vdW-DF-C09 run on K1 La1 O6 Ti2 in Amm2, +2% biaxial strain in the (001) plane finished: volume = 12.2 Å³ per atom
PBE0 run on Cl3 Cr1 in P3_212 finished: magnetic moment = 0.75 μB per atom; vs experimental value: Cl3 Cr1 (R-3): saturation moment per atom 0.72 μB (in a saturating field, magnetometry)
PBE run on NaCl-type NaI finished: static dielectric constant = 8.3; vs experimental value: static permittivity 7.28 (NaCl structure, 288 K, at 1 MHz)
LDA run on CuCdSnO3 in P4mm finished: density of states within about 0.4 eV of the Fermi level = 0.238 states/eV per atom
r²SCAN run on AgCuIn in I4mm, +1% uniaxial strain along [001], other dimensions held finished: density of states within about 0.2 eV of the Fermi level = 0.237 states/eV per atom, mean Fermi velocity = 12.60 10⁵ m/s
PBEsol run on ordered HfSe1.5S0.5, free-standing 2D crystal, -1.6% uniaxial strain along a shortest lattice vector finished: electron affinity = 5.13 eV
PBEsol run on Nb1 Se5 V1 in Cm finished: formation energy = -0.33 eV per atom
r²SCAN+rVV10 run on B33 HfPt in Cmcm finished: density of states within about 0.2 eV of the Fermi level = 0.421 states/eV per atom, mean Fermi velocity = 4.532 10⁵ m/s